Calculated properties

formula; space group; functional; remark; result; expt.
MgZnPo2; I-42d; DFT (r2SCAN); -; heat of formation -0.54 eV atom⁻¹; -
Zr3Cu4Si6; No. 139; DFT (r2SCAN); -; magnetization M 0.00 μ_B/atom; -
HgInAlTe4; No. 82; HSE06+D3; -; V/N 31.7 A^3/atom; -
NaLiWO4; No. 24; DFT (r2SCAN); -; heat of formation -2.36 eV atom⁻¹; -
BiMoF6; Fm-3m; DFT (r2SCAN); -; heat of formation -2.53 eV atom⁻¹; -
YbBrF; No. 129; DFT (r2SCAN); -; "density 7.35 g/cm^3; signed distance to the hull of all other phases (positive above) -49 meV atom⁻¹"; -
ordered Cs0.5Rb0.5PaS3; No. 225; r²SCAN+rVV10; -; V/N 29.0 A^3/atom; -
TaMoTe2Se2; No. 164; r²SCAN+rVV10; -; "largest local moment 0.39 μ_B; saturation magnetic polarisation Js 0.06 T; Fermi-level spin polarization magnitude 39 %; magnetic energy difference ΔE = E_other − EFM (lowest-energy other order) 0.0 meV per magnetic atom"; -
K2CoPdF6; R-3; r²SCAN+U; -; density 4.13 g/cm^3; -
V3FeAs2; No. 115; DFT (PBEsol); -; V/N 13.1 A^3/atom; -
NaMgMn2Se4; I-4; DFT (r2SCAN); -; computed Eg 0.00 eV; -
Cu2NiFeO4; P2/m; DFT (r2SCAN); -; V/N 10.8 A^3/atom; -
Hg2PuF8; No. 5; DFT (r2SCAN); -; heat of formation -2.62 eV atom⁻¹; -
Mn6Co11Ga15; R-3m; DFT (r2SCAN); the magnetic order is undecided; magnetization M 0.00 μ_B/atom; -
RaBaCd4As4; No. 123; HSEsol; -; magnetization M 0.00 μ_B/atom; -
cesium tetrabromopalladate(II); No. 123; r²SCAN+rVV10; -; magnetization M 0.00 μ_B/atom; -
potassium dithioferrate; No. 15; DFT (r2SCAN); -; computed direct gap Eg^dir 1.45 eV; -
Ca5Mg4In; No. 83; DFT (r2SCAN); -; magnetization M 0.00 μ_B/atom; -
CsLuCl4; P2/c; hybrid DFT (HSE06); -; computed direct gap Eg^dir 6.67 eV; -
KLi(N3)2; C2/c; DFT (r2SCAN); -; signed distance to the hull of all other phases (positive above) 38 meV atom⁻¹; -
Mn2Cl5; P21; r²SCAN+U; -; heat of formation -1.39 eV atom⁻¹; -
bismuth trichloride; No. 173; r²SCAN+rVV10; -; "density 5.10 g/cm^3; signed distance to the hull of all other phases (positive above) 8 meV atom⁻¹; cohesive energy per atom 2.80 eV atom⁻¹"; "BiCl3 (Pna21): cohesive energy 951.2 kJ/mol (298 K, standard enthalpy of atomisation); BiCl3 (phase not stated): density 4.75 g/cm³ (298 K)"
potassium hydrogen difluoride; No. 36; hybrid DFT (HSE06); -; computed direct gap Eg^dir 9.14 eV; -
B1 yttrium mononitride; -; DFT (r2SCAN); -; V/N 14.7 A^3/atom; volume 14.65 Å³/atom (diffraction)
carbon dioxide phase V; -; hybrid DFT (HSE06); -; magnetization M 0.00 μ_B/atom; -
KBaIrP2; No. 63; DFT (PBE); -; heat of formation -0.61 eV atom⁻¹; -
KFeCrO4; No. 9; r²SCAN+U; -; "largest local moment 3.69 μ_B; saturation magnetic polarisation Js 0.31 T; magnetic energy difference ΔE = E_other − EFM (lowest-energy other order) -181 meV per magnetic atom"; -
Mn2OCl4; No. 2; DFT (r2SCAN); -; "largest local moment 2.93 μ_B; saturation magnetic polarisation Js 0.00 T; magnetic energy difference ΔE = E_other − EFM (lowest-energy other order) -156 meV per magnetic atom"; -
Mn2NiBe; P4/mmm; r²SCAN+rVV10; -; magnetization M 0.00 μ_B/atom; -
Rb4MnSe3; No. 9; DFT (r2SCAN); -; "largest local moment 4.23 μ_B; saturation magnetic polarisation Js 0.00 T; magnetic energy difference ΔE = E_other − EFM (lowest-energy other order) -1 meV per magnetic atom"; -
Rb2WTcO6; No. 225; r²SCAN+U; -; "density 7.25 g/cm^3; signed distance to the hull of all other phases (positive above) 111 meV atom⁻¹"; -
TlIBr; I4/mmm; r²SCAN+rVV10; -; V/N 38.2 A^3/atom; -